## Fe5CoPd2Ni2 [P4/mmm], +2% biaxial strain in the (001) plane
GGA-PBEsol results
magnetic moment per atom: 1.76 μB/atom

## PtMnLaGe₂ [I-4m2, No. 119], -3% biaxial strain in the (001) plane, other dimensions held
r²SCAN results
magnetic moment per atom: 0.00 μB/atom

## Mn₃Ge [Pm-3m, No. 221], +4.5% shear strain between [001] and [110]
WC results
magnetic moment per atom: 1.24 μB/atom
expt.: unstrained Mn3Ge (D0_22, I4/mmm): saturation moment per atom 0.23 μB (298 K, composition Mn3.4Ge)

## RhCa₂O₄ [I4/mmm, No. 139]
HLE17 results
magnetic moment per atom: 0.15 μB/atom

## DyHO₂ [P2₁/m, No. 11]
HSE results
magnetic moment per atom: 1.25 μB/atom

## Co₆N [P-31m, No. 162], spins alternating (0001) planes
PBEsol+SOC results
magnetic moment per atom: 0.00 μB/atom

## Al₂CoNi₂FeMn₂ [P-4m2, No. 115]
PBEsol+SOC results
magnetic moment per atom: 1.11 μB/atom

## Fe₂PbCl₆ [P-31m, No. 162], on the lattice of PbMn2Cl6
revTPSS results
magnetic moment per atom: 0.89 μB/atom

## Cu₄Sc₃ [I4/mmm, No. 139], +1.6% biaxial strain in the (001) plane, other dimensions held
r²SCAN results
magnetic moment per atom: 0.14 μB/atom

## antifluorite K2ReCl6 [Fm-3m], +1.5% uniaxial strain along [001]
TASK results
remark: not the ground state
magnetic moment per atom: 0.33 μB/atom

## Fe₄MnTi [F-43m, No. 216]
GGA-PBEsol results
magnetic moment per atom: 1.60 μB/atom

## Sn₂Fe₃ [R-3m, No. 166], at 6 GPa
r²SCAN results
magnetic moment per atom: 1.34 μB/atom
expt.: Sn2Fe3 (R-3m): net moment 1.26 μB/atom (roughly, at 5 K, by magnetometry, on a single crystal)

## BaFeSO6 [P312]
DFT-LDA results
magnetic moment per atom: 0.22 μB/atom

## TiMnAgSe₄ [Imma, No. 74]
r²SCAN results
magnetic moment per atom: 0.00 μB/atom

## CaCoF5 [C2/m]
HSE results
magnetic moment per atom: 0.00 μB/atom

## Co₂MnTa [P4/mmm, No. 123], spins parallel
GGA-PBEsol results
magnetic moment per atom: 0.49 μB/atom